Calculated properties

AgAlCl4 in I-4 | r2SCAN+rVV10 | formation energy from the elements -1.4 eV per atom
Na4CdP2 in R-3m | r2SCAN+rVV10 | computed EP at the smallest direct gap 0.00 eV
Mg7CdTa4O18 in P3 | r2SCAN+rVV10 | V/N 11 Å^3/atom
NaAuTe in P2_1/m | r2SCAN+rVV10 | V/N 28 Å^3/atom [expt.: NaAuTe (P63/mmc): volume 25.54 Å³/atom (diffraction)]